Computed values

Task: estimate the r2SCAN, from the optical spectrum result for Ti2MoRu (Fm-3m).
Answer: free-carrier plasma energy 7.14 eV

Task: estimate the r2SCAN result for CsKAg (Cmcm).
Answer: enthalpy of formation 0.13 eV per atom

Task: estimate the r2SCAN+D4 result for Y₂GeI₂ (R-3m).
Answer: enthalpy of formation -1.45 eV per atom

Q: What does r2SCAN give for LiIr₃ (Imm2)?
A: The 300 K resistivity of 8-nm-wide square nanowires calculated with the r²SCAN functional is 12.1 μΩ-cm.

Task: estimate the r2SCAN result for Ca4Ga3Si5 (Fmm2).
Answer: cell volume per atom 21.1 Å^3/atom

Task: estimate the r2SCAN result for K₃Cu₂S₃ (P-62m).
Answer: magnetization M 0.00 μ_B/atom

Q: What does r2SCAN give for Ac2Hg3Ga4Sn (P-4m2)?
A: The magnetization M is 0.00 μ_B/atom.

Task: estimate the r2SCAN+D4 result for Nb₂TeSeCl₂ (P3m1).
Answer: crystal density 5.67 g/cm^3

Q: What does r2SCAN give for Ba₃Ag₂ (Cmmm)?
A: The crystal density is 4.97 g/cm^3, the energy above the convex hull of competing phases is 8 meV per atom, the cohesion energy is 2.58 eV per atom and the density of states at the Fermi level is 0.87 per eV per atom.

Task: estimate the r2SCAN+rVV10 result for WB₂O₆ (Cm).
Answer: cell volume per atom 14.6 Å^3/atom

Q: What does r2SCAN give for Y₂RhH₂ (I4/mmm)?
A: The crystal density is 6.26 g/cm^3, the energy above the convex hull of competing phases is 46 meV per atom, the cohesion energy is 4.45 eV per atom and the density of states at the Fermi level is 0.33 per eV per atom.

Task: estimate the anisotropic Eliashberg theory in r2SCAN result for TbSc₄S₅ (C2/m).
Answer: Tc (anisotropic Eliashberg, r2SCAN) 7.6 K

Task: estimate the a learned potential, which relaxed it where DFT didn't result for Mg₂Rh₂Ge (P4/mbm).
Answer: V (MLIP-relaxed) 16.24 Å^3/atom, ΔEf (MLIP-only relaxation) -0.549 eV per atom and energy above the hull after geometry optimization with a machine-learning force field alone 50 meV per atom

Task: estimate the r2SCAN result for Nb₆PtCd (Pm-3).
Answer: cell volume per atom 17.8 Å^3/atom

Task: estimate the PBEsol result for Mg₂AuSn₂ (P-4m2).
Answer: crystal density 6.63 g/cm^3 and density of states at the Fermi level 0.45 per eV per atom

Task: estimate the PBEsol result for Ti₃InB (Pm-3m).
Answer: line resistivity at 8 nm linewidth and 300 K (square cross-section) 72.5 μΩ-cm

Q: What does HSE06 give for CsRaF₃ (R3c)?
A: The calculated minimum direct band gap is 7.02 eV.

Task: estimate the HSE06 result for K₅V₃F₂₀ (P-1).
Answer: calculated minimum direct band gap 3.50 eV

Q: What does r2SCAN give for K₂Dy₄Cu₄S₉ (C2/m)?
A: The total (electronic + ionic) dielectric constant is 13.5.

Q: What does r2SCAN give for SrCa₂N₂ (P-3m1) (remark: without LO-TO splitting)?
A: The ω_max(Γ) is 405 cm-1.

Q: What does rev-vdW-DF2 give for CdZnOF₂ (R3m)?
A: The magnetization M is 0.00 μ_B/atom.

Q: What does a learned potential, at 300 K with vibrations, on a structure that the potential relaxed and DFT didn't give for Ho2MoSi2 (P4/mbm)?
A: The vibrationally corrected equilibrium volume at 300 K (machine learning interatomic potential) is 19.52 Å^3/atom.

Q: What does r2SCAN+rVV10 give for NaReP₂ (P6₃/mmc)?
A: The crystal density is 6.63 g/cm^3, the energy above the convex hull of competing phases is 8 meV per atom and the cohesion energy is 4.51 eV per atom.

Task: estimate the r2SCAN result for BaSn(BO₃)₂ (R-3) (remark: without LO-TO splitting).
Answer: ω_max(Γ) 1240 cm-1

Q: What does r2SCAN give for LiSn (P2/m)?
A: The solar absorptivity of a planar surface is 25 %, the quasi-static Q_LSPR (−ε1/ε2) at 555 nm is 0.74, the reflectivity at 555 nm is 75 %, the luminous transmittance in daylight (10 nm film) is 21 %, the absolute reflectance anisotropy between polarizations at 555 nm is 25 points and the ωp,mid/ωp,max (principal values) is 0.84.

Task: estimate the r2SCAN, for the best-conducting or the mean polarisation result for ThSbTe2 (Amm2).
Answer: energy ħω_pl of the lowest plasma resonance (highest-conductivity or mean polarisation) 16.15 eV

Q: What does r2SCAN+rVV10 give for ScI₃ (scandium iodide) (R-3)?
A: The highest hole effective mass in any crystal direction is 1.60 m₀, the energy separation between the highest and second-highest valence bands at the VBM k-point is 0.02 eV, the smallest vertical gap to the next band up among states near the conduction band edge is 0.00 eV, the minimum energy spacing between the highest and second-highest valence bands near the band edge is 0.00 eV, the maximum electron or hole effective mass over all directions is 7.04 m₀ and the greater of the density-of-states masses mde and mdh is 8.35 m₀.

Q: What does r2SCAN, of the electrons alone give for TlGa₂AsSe₆ (P1)?
A: The birefringence Δn is 0.144 and the optical index n is 2.827.

Q: What does r2SCAN+rVV10 give for MgThN2 (P3m1)?
A: The highest hole effective mass in any crystal direction is 0.93 m₀, the energy separation between the highest and second-highest valence bands at the VBM k-point is 0.55 eV, the smallest vertical gap to the next band up among states near the conduction band edge is 1.51 eV, the minimum energy spacing between the highest and second-highest valence bands near the band edge is 0.37 eV, the abs(Ec↑ − Ec↓) is 0.00 eV and the energy separation between the VBM and the opposite-spin valence band edge is 0.00 eV.

Q: What does r2SCAN give for KCdBS₃ (P1)?
A: The cell volume per atom is 23.3 Å^3/atom.

Task: estimate the r2SCAN+rVV10 result for NbSeCl (P-3m1).
Answer: cell volume per atom 20.9 Å^3/atom

Q: What does HSE06 with spin-orbit coupling give for KSbS2 (C2/c)?
A: The calculated bandgap is 2.13 eV.
Experimentally, it has a band gap of 1.67 eV (polycrystal, 300 K, database entry flagged as not calculated).